formula	symmetry	case	expt.	functional	result
zinc-blende aluminum nitride	-	+2% uniaxial deformation along [001], cell otherwise fixed	-	DFT (PBE)	average nearest-neighbor distance 1.919 Å; min. Al–1NN distance 1.919 Å; maximum first-shell bond length around aluminum 1.919 Å
w-boron nitride	-	-	BN (phase not stated): static permittivity = 7.1	PBE+D3(BJ)	ε(0) 6.8
YAlO3	Cc	-	YAlO3 (P63/mmc): volume = 12.34 Å³/atom (diffraction)	MACE-MPA-0 (machine-learned potential)	volume 15.3 Å^3/atom
Mg3Zn5S8	Pm	biaxial ε_∥ = -2%, (100) plane	-	DFT (r2SCAN)	calculated energy band gap 2.98 eV